Calculated properties

At the Stillinger-Weber (force field) level, Cd3Zn3Se5Te (P3m1) ((0001) plane strained biaxially by +1.6%) shows a volume of 26.5 Å³ per atom. According to PET-OMAD-S (machine-learned potential), SrYAgSe3 (Cmcm) has a volume of 24.6 Å³ per atom. According to PBEsol, CoPd2NiSi4 (Pm) has a volume of 13.1 Å³ per atom. According to PBEsol, MgZn2O3 (I-4m2) ((110) plane strained biaxially by -1%) has a volume of 11.8 Å³ per atom. According to SevenNet-l3i5 (machine-learned potential), CrMoCN (P3m1) ((0001) plane strained biaxially by +1%) has a volume of 9.8 Å³ per atom. According to HSE06+D3, Bi4Sb2Se3 (P-3m1) has a volume of 30.0 Å³ per atom. According to PET-OMat-S (machine-learned potential), body-centered cubic Sr has a volume of 53.8 Å³ per atom. Experimentally, Sr (Fm-3m) has a volume of 56.32 Å³/atom (diffraction). According to MS-B86bl, Cs2UI6 (Fm-3m) has a volume of 57.5 Å³ per atom. At the PET-OMAD-S (machine-learned potential) level, Hf4MnRh3 (P4/mmm) (+2.4% uniaxial strain along [110]) shows a volume of 16.6 Å³ per atom. At the PET-MAD-S 1.6 (machine-learned potential) level, Hf11Mo (Immm) shows a volume of 21.6 Å³ per atom. According to PBEsol, HfZrTi2Cr2Ru2 (P-4m2) has a volume of 15.3 Å³ per atom. At the optPBE-vdW level, ScAuGa (P-62m) shows a volume of 18.7 Å³ per atom. At the PBEsol level, rhombohedral Lu6MoO12 (R-3) shows a volume of 12.6 Å³ per atom. At the PET-OMat-S (machine-learned potential) level, BaCeCo2O6 (P4/mmm) (at a pressure of 2 GPa) shows a volume of 11.4 Å³ per atom. According to rVV10, C8H6Te2 (P21/c) has a volume of 13.3 Å³ per atom. At the HSE06 level, Na3Ga (P4/mmm) shows a volume of 29.6 Å³ per atom. According to rev-vdW-DF2, MgSe2 (P-3m1) has a volume of 22.5 Å³ per atom. According to rVV10, TaS2 (R-3m) has a volume of 20.1 Å³ per atom. In the lab, TaS2 (Fmm2) shows a volume of 35.06 Å³/atom (diffraction). According to PBEsol, AgSnBi (F-43m) has a volume of 26.6 Å³ per atom. According to SevenNet-0 (machine-learned potential), VCu2Ge (I4/mmm) ([110] axis strained uniaxially by +1%) has a volume of 13.2 Å³ per atom. According to LDA, CdMnSe2 (R3m) (remark: not the ground state) has a volume of 25.6 Å³ per atom. According to r2SCAN, Pb2Se3 (C2/c) (remark: doubtful: it relaxed to a cell whose proportions differ from the given one's by over 8%) has a volume of 29.0 Å³ per atom. At the r2SCAN level, Cu2GeS3 (Imm2) shows a volume of 18.3 Å³ per atom. According to LDA, Ta2W3Mo2 (R-3m) has a volume of 15.8 Å³ per atom.